Calculated properties

With LDA, we obtain for FePtB (Fmmm, no. 69) (cell parameters taken from FeCoB) a calculated band gap of 0.0 eV. With GW (G0W0 from PBE), we obtain for boron nitride (P-6m2, no. 187) a calculated band gap of 5.8 eV. When BN (P-6m2) is measured, the optical gap is 6.04 eV (deep-UV cryogenic micro-photoluminescence of the exciton). With LDA, we obtain for ordered In0.5Al0.5P (P-4m2, no. 115) (+1% [110] uniaxial strain) a calculated band gap of 1.4 eV. Experimentally, In0.5Al0.5P (zincblende random alloy, F-43m) has a smallest direct gap of 2.6 eV (film, low-temperature optical absorption). With RPBE, we obtain for Cr2WMoN4 (Cm, no. 8) (under biaxial strain of +2.4% in the (100) plane) a calculated band gap of 0.0 eV.